Computed values

Q: What does PBE give for the (110) surface of HfSiO4 (space group F-43m) (8.7 Å film) (remark: doubtful: it includes the strain energy of another functional's geometry)?
A: The γ_surf is 1.57 J/m^2.

Q: What does PBEsol give for a silicon substitutional on indium (site 1 of 4) in monoclinic ordered In₀.₈Al₀.₂Sb (space group Cm) (1 out of 12)?
A: The calculated HOMO-LUMO gap is 0.000 eV.

Q: What does PBEsol give for a (001)-oriented cubic YP surface (space group Fm-3m) (22.4 Å slab)?
A: The γ_surf is 0.85 J/m^2.

Task: estimate the PBEsol result for Sn substituting for Al (next to 9 Al and 3 Cu) in CuAl3 (space group C2/m) (1 in 27).
Answer: length of lattice vector a 4.980 Å, b-axis lattice constant 2.875 Å, c lattice constant 8.634 Å, avg. dopant–NN distance (12 neighbors) 2.896 Å and ΔV/V (per-atom volumes) 2.496 %

Task: estimate the PBE result for hexagonal Cu₃Sn (space group P6₃/mmc).
Answer: volume per atom 14.7 Å3/atom
Experimentally, Cu3Sn (Cmcm) has a volume of 14.29 Å³/atom (293 K, diffraction).

Task: estimate the PBE result for a neutral Ru-on-Mo antisite in MoRu (space group P-6m2) (36-atom cell, Ru-rich).
Answer: ΔE_f -0.31 eV

Task: estimate the MACE-MPA-0 (machine-learned potential) result for CuMnAs (space group P4/nmm) (remark: not the ground state).
Answer: volume per atom 14.7 Å3/atom

Task: estimate the r2SCAN+D4 result for cubic ordered Al₀.₂₅In₀.₇₅Sb (space group Pm-3m) (remark: doubtful: it includes the strain energy of another functional's geometry).
Answer: mixing energy relative to InSb and AlSb in the Fm-3m structure 25.87 meV atom⁻¹

Task: estimate the RPBE result for a (001)-oriented monoclinic CoCu surface (space group P2/m) (6.1 Å slab).
Answer: electronic density of states near the Fermi level (within about 0.2 eV) 0.882 states/eV per atom, electron spin polarization in an energy window around E_F -65.62 % and maximum local spin moment 1.651 μ_B

Q: What does PBE0@PBE give for rhombohedral Rb₃AuO₂ (space group R-3c)?
A: The calculated largest E_g near the Fermi energy is 4.099 eV and the calculated HOMO-LUMO gap is 4.099 eV.

Task: estimate the PBEsol result for the (101) surface of ThCr2Si2-type BaRu2As2 (space group I4/mmm) (7.9 Å film).
Answer: electronic density of states near the Fermi level (within about 0.2 eV) 0.940 states/eV per atom

Task: estimate the AM05 result for Cs2H4AsPO8 (space group Pm).
Answer: effective mass of electrons 0.59 m_e

Task: estimate the MACE-MPA-0 (machine-learned potential) result for a neutral vacancy on the oxygen sublattice in rhombohedral KCu₃O₂ (space group R-3m) (24-atom cell, chemical potentials of the pure elements).
Answer: ΔE_f 3.53 eV

Q: What does LDA give for an ultrathin sheet of GeCr₂SiSe₆ (remark: doubtful)?
A: The electron affinity (EA) is 4.93 eV.

Task: estimate the WC result for the (100) surface of AuCuSn8 (space group C222) (9.7 Å film) (remark: doubtful: it includes the strain energy of another functional's geometry).
Answer: γ_surf 0.78 J/m^2

Task: estimate the PBE result for an ultrathin sheet of TiSnSe₂S₂.
Answer: electronic density of states near the Fermi level (within about 0.4 eV) 0.262 states/eV per atom and mixing energy relative to isostructural TiSnS₄ and TiSnSe₄ sheets 0.345 meV atom⁻¹